| Formula | Symmetry | System | expt. | Theory | Remark | Result |
|---|---|---|---|---|---|---|
| TiSiC2 | P3m1 | -1% biaxial strain in the (0001) plane | - | DFT-LDA | - | lowest optical phonon at the zone centre (negative if imaginary) 198.3 cm⁻¹ |
| HfZr2SiO8 | P-4m2 | - | - | MACE-MPA-0+D3(BJ) (machine-learned potential) | - | volume 11 Å³/atom |
| SnZrSe4 | - | ultrathin sheet, same cell size and shape as ZrSnS4 | - | DFT-LDA | - | work function 5.7 eV |
| rock-salt hafnium nitride | - | -2% uniaxial strain parallel to [001] | - | GGA-PBE | - | lowest optical phonon at the zone centre (negative if imaginary) 477.0 cm⁻¹ |
| AlBN2 | Pmc21 | +3% uniaxial strain along [100] | - | GGA-PBE | doubtful | hole mass (harmonic mean over directions) 1.104 m_e |
| cubic SnNiCu2 | F-43m | at a pressure of 10 GPa | SnNiCu2 (Fm-3m) at ambient pressure: volume 13.26 Å³/atom (diffraction) | GGA-PBEsol | - | volume 13 Å³/atom |
| trigonal Al2CuPd | P-3m1 | - | - | AM05 | - | volume 16 Å³/atom |
| trigonal Ga3InTe2Se2 | P3m1 | +2% uniaxial strain parallel to [0001] | - | PBE+D3(BJ) | - | lattice constant a 3.984 Å; lattice constant c 16.67 Å; density 5.339 g/cm³; mean distance to the nearest neighbour 2.576 Å; shortest distance from Ga to its first shell of neighbours 2.451 Å; longest distance from Ga to its first shell of neighbours 2.651 Å |
| monoclinic MoW2GeSi5 | Cm | - | - | r2SCAN meta-GGA | - | density of states within about 0.2 eV of the Fermi level 0.074 states/eV per atom |
| trigonal CoIrRu2 | P3m1 | - | - | GGA-PBE | - | volume 13 Å³/atom |
| In2AsSb | C222 | -1% uniaxial strain along [100] | - | GGA-PBE | - | longest distance from In to its first shell of neighbours 3.152 Å; mean transverse strain 0.270 % |
| tetragonal Ga2AgHf | P4/mmm | ε_biax = +3% in the (001) plane, all other strains zero | - | r2SCAN meta-GGA | - | density of states within about 0.2 eV of the Fermi level 0.317 states/eV per atom; mean Fermi velocity 7.395 10⁵ m/s; mean in-plane stress, positive in tension 6.890 GPa |
| orthorhombic Zn5SSe3Te | Imm2 | - | - | GGA-PBE | doubtful | mean electronic relative permittivity 7.484; long-wavelength refractive index (mean over directions) 2.736 |
| γ-In2Se3 | P61 | - | In2Se3 (hexagonal): formation enthalpy -343 kJ/mol, or -0.711 eV/atom | r2SCAN meta-GGA | doubtful: it includes the strain energy of another functional's geometry | formation energy -0.7 eV/atom |
| cubic ZrSnCa2O6 | Fm-3m | - | - | MACE-MPA-0 (machine-learned potential) | - | volume 14 Å³/atom |
| B2 TiRu | Pm-3m | - | - | PBE+SOC | - | density of states within about 0.2 eV of the Fermi level 0.269 states/eV per atom; mean Fermi velocity 6.614 10⁵ m/s |
| tetragonal BaSrTi2O6 (BST50) | P4/mmm | +1.2% uniaxial strain parallel to [100] | - | RPBE | - | volume 13 Å³/atom |
| orthorhombic Al2Pt3Co3 | Fmmm | - | - | r2SCAN meta-GGA | doubtful: it includes the strain energy of another functional's geometry | formation energy -0.5 eV/atom |
| fcc lanthanum trihydride | - | +1% [110] uniaxial strain, lateral dimensions fixed | - | revPBE | - | lowest optical phonon at the zone centre (negative if imaginary) 226.3 cm⁻¹ |
| 3R-molybdenum ditelluride | - | at a pressure of 1 GPa | - | revTPSS | doubtful: it includes the strain energy of another functional's geometry | enthalpy relative to the trigonal prismatic (2H) structure 6.99 meV/atom |
| orthorhombic SnSe (tin selenide) | Cmcm | same cell size and shape as PbSe | unstrained SnSe (orthorhombic distorted rock salt): band gap 0.9 eV (300 K, indirect) | rev-vdW-DF2 | doubtful: the k-points may have missed a band edge, or a crossing of bands | calculated band gap 0.4 eV |
| zinc-blende aluminum arsenide | - | (001) plane strained biaxially by -3% | unstrained AlAs (zincblende, F-43m): smallest direct gap 3.14 eV (300 K, transmission) | HSE06@PBE | - | calculated smallest direct gap 2.948 eV |
| cubic AgLaO3 | Pm-3m | - | - | DFT-LDA | doubtful: it includes the strain energy of another functional's geometry | formation energy -1.8 eV/atom |
| cadmoselite (cadmium selenide) | - | +2% uniaxial strain parallel to [0001] | - | bond-order (force field) | without LO-TO splitting | highest zone-center phonon frequency 225 cm-1 |